{"formula": "Ir", "sg": "Im-3m", "xc": "GGA-PBEsol", "mean atomic volume [Å³/atom]": 14.6, "measured": "Ir (Fm-3m): volume 14.15 Å³/atom (diffraction)"}
{"formula": "BaNi2GaSi", "sg": "I4mm", "xc": "PET-OMat-S (machine-learned potential)", "mean atomic volume [Å³/atom]": 20.1}